First-principles data

In the lab, Fe (Im-3m) shows a volume of 11.64 Å³/atom (10 K, diffraction).
Q: What does MACE-MPA-0 (machine-learned potential) give for bcc iron?
A: The V/N is 12 Å³ per atom.

Task: estimate the PBE0 result for Cs4PCl [Pmc21].
Answer: calculated widest gap in the density of states around E<sub>F</sub> 1.229 eV and calculated gap between the highest occupied and lowest unoccupied levels 1.229 eV

Measurements on undoped AgGaSe2 (chalcopyrite, I-42d) find a band gap of 1.8 eV (298 K, direct).
Q: What does r2SCAN give for a substitutional arsenic impurity at the selenium site (AsSe) in chalcopyrite silver gallium diselenide (on 1 of 16 sublattice sites)?
A: The calculated widest gap in the density of states around E<sub>F</sub> is 0.315 eV and the calculated gap between the highest occupied and lowest unoccupied levels is 0.142 eV.

Q: What does r2SCAN+rVV10 give for a neutral nitrogen interstitial defect (N<sub>i</sub>) in bcc molybdenum (32 atoms per supercell, pure elements as reference)?
A: The E<sub>f</sub> is 0.5 eV.

Q: What does r2SCAN give for a Ca<sub>2</sub>VN<sub>3</sub>(001) slab [C2/c] (slab thickness = 17.2 Å)?
A: The surface formation energy is 1.2 J/m2.

Q: What does r2SCAN+D3(BJ) give for a nanosheet of InSb<sub>2</sub>S<sub>4</sub>Cl [C2/m] (number of layers: 1)?
A: The IP is 6.2 eV.

Task: estimate the PBEsol result for an ordered NaCl<sub>0.6</sub>I<sub>0.4</sub>(100) slab [C2/m] (slab thickness = 18.4 Å).
Answer: electron affinity (EA) 3.1 eV

Q: What does PBE give for a nanosheet of ordered W<sub>0.5</sub>Mo<sub>0.5</sub>S<sub>2</sub> [C2/m] (3-layer slab)?
A: The electron affinity (EA) is 4.2 eV.